[Boltzmann equation in PET-OMat, on a structure that the potential relaxed and DFT didn't] ZnNiGeO₄ [P4₁22, no. 91], temperature: 300: MLIP-BTE average phonon linewidth normalized by frequency at 300 K = 1.30 %, coherence fraction κC/κL at 300 K (MLIP, BTE) = 3.00 %, 4-phonon scattering normalised by total scattering for heat-transporting modes at 300 K (phonon Boltzmann equation, MLFF) = 4.0 %, phonon mean free path at which the normalized cumulative κL reaches 0.5 (BTE with an MLFF, T = 300 K) = 133.1 nm
[Boltzmann equation in r²SCAN+U] AlMoO₄ [Cmmm, no. 65] (remark: without scattering by spins): ratio of κph along the most conductive direction to that along the least conductive (300 K, Boltzmann equation, r²SCAN+U) = 1.31, r2SCAN+U BTE phonon thermal conductivity κph in the direction of poorest heat conduction at 300 K = 18.24 W/mK, r2SCAN+U direction-averaged lattice thermal conductivity κL at 300 K = 21.8 W/mK
[strained cells' levels (r²SCAN, without spin-orbit coupling)] pyrite-type MgSe2 [Pa-3]: conduction-band deformation potential = 0.3 eV
[r²SCAN+U with independent particles and r²SCAN+U's gap, at long wavelengths] Ca2V3O8 [C2/m]: static birefringence Δn (IPA) = 0.451, zero-frequency IPA refractive index n(0) = 2.33
[HSE06, with r²SCAN's spin-orbit correction] BiScO₄ [P2/c, no. 13]: theoretical absorber energy bandgap (Eg) in the photodiode = 2.60 eV
[DFT (r2SCAN)] MgRu₂P [Cmcm, no. 63], spin-paired calculation: ρ = 7.65 g/cm3, crystal binding energy relative to isolated atoms = 4.90 eV per atom, total density of states (TDOS) at EF = 0.431 per eV per atom
[hybrid DFT (HSE06)] LiMnVF₆ [P4₂nm, no. 102]: V/N = 11.8 Å³ per atom [experiment: volume = 11.72 Å³/atom (293 K, diffraction)]
[Boltzmann equation in r²SCAN] Cu₂BeGeS₄ [I4̄, no. 82], temperature: 300: average κL at 300 K (BTE, r2SCAN) = 8.25 W/mK, minimum over directions of the lattice thermal conductivity κl at 300 K from r2SCAN Boltzmann transport = 8.24 W/mK, max-to-min anisotropy ratio of the phonon thermal conductivity at 300 K from r²SCAN BTE calculations = 1.01, mean ratio of phonon line width to phonon frequency at 300 K (DFT-BTE, r2SCAN) = 1.75 %, coherence fraction κC/(κP + κC) at 300 K from r2SCAN BTE calculations = 1.34 %
[DFT (r2SCAN)] BaAg₂Zn₃ [P6/mmm, no. 191]: electrical resistivity at 300 K = 33.8 μΩ cm
[DFT (r2SCAN)] Cd2SiO4 [Pnma]: maximum directional lattice thermal conductivity at 300 K from the Boltzmann transport equation with r2SCAN = 2.39 W/mK
[DFT (r2SCAN)] double perovskite neodymium magnesium titanate (remark: 4f moments left out): net magnetic moment μ = 0.00 μB per atom
[hybrid DFT (HSE06)] ZnBe₂S₃ [Cc, no. 9]: valence band complexity factor Nv*K* from HSE06 = 1.6, HSE06 hole effective mass along the lightest direction = 0.44 m_e, maximum effective mass of holes over all directions with the HSE06 hybrid functional = 1.57 m_e, smallest HSE06 direct gap between the top two valence bands near the band edge = 0.01 eV, assured hole Fermi surface complexity factor (HSE06) = 1.6, assured HSE06 hole DOS effective mass = 1.09 m_e